Simulation summary

| compound | symmetry | system | method | remark | result | experimental value |
|---|---|---|---|---|---|---|
| rock-salt TiC | - | - | DFT (PBEsol) | - | N(E) within ~0.2 eV of E_F 0.153 states/eV per atom; mean Fermi velocity ⟨v_F⟩ 5.610 10⁵ m/s | - |
| B2 LuAu | Pm-3m | - | r2SCAN meta-GGA | - | lattice constant a 3.508 Å; calculated density 14.30 g/cm3; mean nearest-neighbour (NN) spacing 3.038 Å; shortest bond length from Lu to its first coordination sphere 3.038 Å; distance from lutetium to the furthest atom in its first coordination sphere 3.038 Å | a = 3.495 Å (CsCl type, 298 K) |
| Hf4TiCN4 | R3m | -1.5% biaxial strain in the (10-10) plane | SevenNet-0 (machine-learned potential) | - | E(ε) − E(0) 6.212 meV/atom; average of the two in-plane principal stresses (tension taken as positive) -5.919 GPa | - |
| In3BP4 | P-43m | - | DFT (PBEsol) | - | calculated density 4.697 g/cm3; mean nearest-neighbour (NN) spacing 2.229 Å; lattice constant a 5.533 Å; average distance from the B site to its 4 nearest neighbors 2.046 Å | - |
| eta2-AlCu | C2/m | +2.4% biaxial strain in the (001) plane | rev-vdW-DF2 | - | N(E) within ~0.2 eV of E_F 0.213 states/eV per atom | - |
| ZrTiO4 | P21212 | -1% biaxial strain in the (010) plane | DFT (PBE) | without LO-TO splitting | highest Γ-point phonon frequency 772 cm^-1 | unstrained ZrTiO4 (zirconium titanate, Zr/Ti disordered, Pbcn): highest zone-centre phonon = 790 cm⁻¹ (powder, Raman spectroscopy) |
| SnV2S6 | - | 2D sheet, keeping the SnPt2S6 lattice | DFT (PBEsol) | - | magnetic moment 0.10 μB/atom | - |
| Hf2SSe2Te | Cm | ε_[001] = -2.4%, uniaxial | DFT-LDA | - | N(E) within ~0.4 eV of E_F 0.167 states/eV per atom | - |
| SnPbI4 | P2/m | - | rev-vdW-DF2 | doubtful | directionally averaged hole effective mass (harmonic mean) 0.803 mₑ | - |
| NaLiTa2Se6 | R3 | - | DFT (PBEsol) | - | cell volume per atom 22.6 A^3/atom | - |
| CuAlTe2 | P3m1 | -0.5% isotropic strain within the (0001) plane | PET-MAD-S 1.6+D3(BJ) (machine-learned potential) | without LO-TO splitting | highest Γ-point phonon frequency 383 cm^-1 | - |
| PbMgFeH6 | F-43m | at 12 GPa | HSEsol | - | computed E_gap 1.89 eV | - |
| alpha-B6O | - | uniaxially strained by -4.5% along [0001], zero transverse strain | r2SCAN meta-GGA | - | directionally averaged hole effective mass (harmonic mean) 0.472 mₑ; E(ε) − E(0) 24.16 meV/atom; applied uniaxial stress (σ > 0 for tension) -23.84 GPa | - |
| Ge4SSe2Te | Pm | ε_[010] = +4.5%, uniaxial | GW (G0W0 from PBE) | - | computed minimum direct band gap 0.745 eV | - |
| Bi2VAsO8 | I-4 | - | DFT (PBE) | - | enthalpy of formation -1.60 eV/atom | - |
| Al6N3PAs2 | Cm | - | PET-OMAD-S (machine-learned potential) | - | K_0 111 GPa | - |
| Li2BiNbO6 | R-3 | -0.5% isotropic strain within the (0001) plane | HSE06@PBE | - | computed minimum direct band gap 2.990 eV | - |
| MoW3Se6Te2 | - | 2D sheet, uniaxial strain ε_yy = -1%, y in-plane and ⊥ shortest lattice vector | DFT (PBEsol) | doubtful | VBM depth below vacuum 4.81 eV | - |
| Be2YN2Cl | P-6m2 | -0.8% isotropic strain within the (0001) plane | DFT (PBE) | - | cell volume per atom 11.7 A^3/atom | - |
| AgCu3O2 | Cmce | ε_[100] = -1%, uniaxial | DFT (PBEsol) | doubtful | lattice constant b 6.883 Å | - |
| GaAl2N3 | P-3m1 | -1.2% isotropic strain within the (0001) plane | HSE06@PBE | - | computed E_gap 3.37 eV | GaAl2N3 (alloy, P63mc): band gap = 4.87 eV (film, optical transmittance and reflectance) |
| Bi | - | 2D sheet | DFT-LDA | - | in-plane ⟨Y_2D⟩ 28.40 N/m | - |
| In4GaAl2P7 | R3m | - | GFN1-xTB (tight binding) | - | frequency of the lowest Γ-point optical mode (negative values denote imaginary frequencies) 29.88 cm^-1 | - |
| Cd2HgS3 | I-4m2 | - | Stillinger-Weber (force field) | without LO-TO splitting | highest Γ-point phonon frequency 376 cm^-1 | - |
| NbSi2 | Cmcm | - | SevenNet-l3i5 (machine-learned potential) | - | enthalpy of formation -0.49 eV/atom | NbSi2 (hexagonal, P6222): formation enthalpy = -138.1 kJ/mol (298 K) |
| TaSi3C4 | P3m1 | - | DFT (PBEsol) | - | enthalpy of formation -0.05 eV/atom | - |
| Ga3PAs2 | P3m1 | keeping the Al3PAs2 lattice | GFN1-xTB (tight binding) | - | K_0 94 GPa | - |
| Ni2CuSn | F-43m | at 3 GPa | r2SCAN meta-GGA | - | cell volume per atom 12.8 A^3/atom | Ni2CuSn (Fm-3m) at ambient pressure: volume = 13.05 Å³/atom (diffraction) |
| YSc2InN4 | P2/m | ε_[001] = +1%, uniaxial | WC+SOC | - | computed minimum direct band gap 0.749 eV | - |
| TaTiGeSi3 | C2 | on the lattice of HfTiGeSi3 | revPBE | - | N(E) within ~0.2 eV of E_F 0.304 states/eV per atom | - |
| Mn6AuAlC2 | P4/mmm | - | r2SCAN meta-GGA | doubtful | enthalpy of formation -0.23 eV/atom | - |
| A7 Sb | - | ε_[11-20] = -0.5%, uniaxial | DFT (PBE) | doubtful | N(E) within ~0.2 eV of E_F 0.063 states/eV per atom | - |